Simulation summary

- scandium titanium oxide (Sc2Ti2O7) (C2/c): r²SCAN+U+rVV10 mean atomic volume 10.8 Å^3/atom
- LuAlO3 (Pnma), temperature: 300, mass of: O, mass: 4.0: Boltzmann equation in r²SCAN, with O's mass set to 4 share of κ_lat due to interband phonon tunnelling at 300 K (r2SCAN, Boltzmann equation, mass substitution on one element) 1.47 %, 4-phonon to total scattering rate ratio τ_4ph⁻¹/τ_tot⁻¹ for heat-carrying modes with one element's mass rescaled (phonon BTE, r2SCAN, 300 K) 8.5 %, phonon mean free path at 50% cumulative lattice thermal conductivity at 300 K (BTE, r2SCAN, one element's mass changed) 122.3 nm, κ_L along a at 300 K (BTE, r2SCAN, one element's mass modified) 20.58 W/mK, b-direction κ_ph at 300 K from the Peierls–Boltzmann equation at the r²SCAN level, with one element assigned a different atomic mass 21.87 W/mK, c-axis lattice thermal conductivity at 300 K from the Boltzmann transport equation in r2SCAN with the atomic mass of one element altered 23.23 W/mK
- tungsten oxide (W18O49) (P2/m): r²SCAN+U mean atomic volume 13.2 Å^3/atom; vs experiment: volume = 13.13 Å³/atom (diffraction)
- MnP-type NiSi (Pnma): DFT (r2SCAN) lowest principal value of ρ_e-ph at 300 K from r2SCAN with any correction for spin-orbit interaction 8.71 micro-ohm cm
- rhodium zinc silicide (Rh4ZnSi2) (C2/m), (0 0 1) face: DFT (r2SCAN) surface energy γ 1.51 J m-2
- zirconium nitride (Zr5N2) (C2/c): DFT (r2SCAN) unscreened plasma frequency ω_p from the r²SCAN functional 2.18 eV, r2SCAN square-wire resistivity ρ (w = 8 nm, T = 300 K) 105.9 micro-ohm cm, phonon contribution to the resistivity at 77 K (Ziman formula, r2SCAN meta-GGA) 12.41 micro-ohm cm, electron momentum relaxation time at 300 K (Drude model) 10.6 fs, temperature coefficient of the phonon-limited resistivity at 300 K in r2SCAN 0.389 % per K, ρ_max/ρ_min over crystal directions in r2SCAN 1.36
- SbS2 (P2_1): derived from AMSET without the carriers' screening of phonons (r²SCAN's bands fitted to HSE06's, with spin-orbit coupling), and from the phonons' Boltzmann equation (r²SCAN+rVV10) figure of merit zT at 600 K and optimal electron doping, with κ_l scaled from its 300 K value 0.777
- Ga2GeSe (I-42d): hybrid DFT (HSE06) calculated energy gap 1.27 eV
- Li2ZnSiTe4 (I-42m): r²SCAN+rVV10 mean atomic volume 28.4 Å^3/atom
- Zn2GeSe4(0 0 1) surface (I-4): DFT (r2SCAN) surface energy γ 0.50 J m-2
- lithium zirconium nitride (Li2ZrN2) (P-3m1): G0W0 from r²SCAN, before the exciton calculated G₀W₀ quasiparticle gap (excitonic effects neglected) 2.93 eV
- TiGeO4 (Cmmm): r²SCANh calculated energy gap 2.64 eV
- cadmium thiogallate (CdGa2S4): DFT (r2SCAN) clamped-ion dielectric permittivity ε(∞) 5.36, lowest optical phonon frequency at Γ 83 cm⁻¹, highest optical phonon frequency for q → 0 including the nonanalytic term 389 cm⁻¹, average frequency of the IR-active modes 162 cm⁻¹; vs experiment: electronic permittivity = 6.2 (along c, 300 K)
- calcium tantalum oxide (CaTa4O11) (P6_322): hybrid DFT (HSE06) calculated energy gap 5.15 eV; vs experiment: band gap = 4.5 eV (optical transmission)
- Zn3SeS2 (Fdd2): AMSET without the carriers' screening of phonons (r²SCAN's bands fitted to HSE06's, with spin-orbit coupling) AMSET electron drift mobility at T = 600 K 99 cm²/Vs, AMSET power factor at 600 K and optimal electron doping 4.0 μW/(cm K²), S (AMSET, n_e = 10¹⁹ cm⁻³, T = 600 K) -180 μV K⁻¹, zT_max (n-type, 600 K, assumed κ_lat) 0.20, electron drift mobility along the second-best axis at T = 600 K from AMSET 97 cm²/Vs, intrinsic electron–polar-phonon scattering rate at 600 K 87.2 per ps
- W3B (Cmcm): DFT (r2SCAN) width of the energy window where the principal components of Re ε differ in sign 0.00 eV, chroma 2, CIELAB lightness 79, CIELAB a* 0.00, CIELAB b* 2, plasma energy (minimum over polarisation directions) 3.82 eV
- LiSiS2 (P2/m): r²SCAN+rVV10 density 2.24 g cm⁻³, formation energy with respect to competing phases 21 meV atom⁻¹, cohesive energy 4.17 eV per atom
- titanium arsenide (TiAs2) (Pnnm): DFT (r2SCAN) magnetic moment per atom 0.00 μB per atom
- Pt3Cu4Zn intermetallic (Immm): DFT (r2SCAN) density 14.26 g cm⁻³, formation energy with respect to competing phases 25 meV atom⁻¹, cohesive energy 4.51 eV per atom, DOS at E_F 0.32 per eV per atom
- TlInS2-III (P6_3/mmc): AMSET without the carriers' screening of phonons (r²SCAN's bands fitted to HSE06's, with spin-orbit coupling) POP share of the total hole scattering rate at 600 K (pure crystal) 94 %, ratio of the maximum p-type power factor along the best axis to the worst-axis power factor at the same carrier concentration (AMSET, 600 K) 4.6, AMSET best-axis power factor S²σ at optimal hole doping at 600 K 12.3 μW/(cm K²), σ (p = 10¹⁹ cm⁻³, 600 K, AMSET) 24 S/cm, μ_h (p = 10¹⁹ cm⁻³, 600 K, AMSET) 15 cm²/Vs
- strontium palladium arsenide (Sr2Pd3As3) (Immm): DFT (r2SCAN) K_0 84 GPa
- SrPdIn4 intermetallic (Cmcm): DFT (r2SCAN) shear modulus of elasticity 28 GPa, elastic modulus (E) 73 GPa
- AlSiCN (P3m1): DFT (r2SCAN) LTC in the direction of easiest heat flow at 300 K from the phonon Boltzmann equation at the r2SCAN level 334.33 W/mK
- YCu6O8Cl (Fm-3m): hybrid DFT (HSE06) calculated energy gap 0.00 eV